Q: What does DFT-r2SCAN give for the (1 0 0) surface of ordered Ta0.5Nb0.5Ru (space group P2/m) (13.5 Å slab)?
A: The WF is 4.4 eV.

Q: What does DFT-PBEsol give for the (10-10) surface of TaMn2 (space group P63/mmc) (4.1 Å film) (remark: doubtful)?
A: The WF is 4.4 eV.

Experiment gives TlBiSe2 (R-3m) a work function of 4.7 eV ((001) face, 300 K, He I photoemission with sample bias).
Task: estimate the DFT-PBEsol result for the (11-20) surface of TlBiSe2 (space group R-3m) (6.5 Å slab).
Answer: WF 4.4 eV

Task: estimate the PBE+D3(BJ) result for a sheet of ZrSeTe (space group P3m1) (1 layer).
Answer: WF 4.9 eV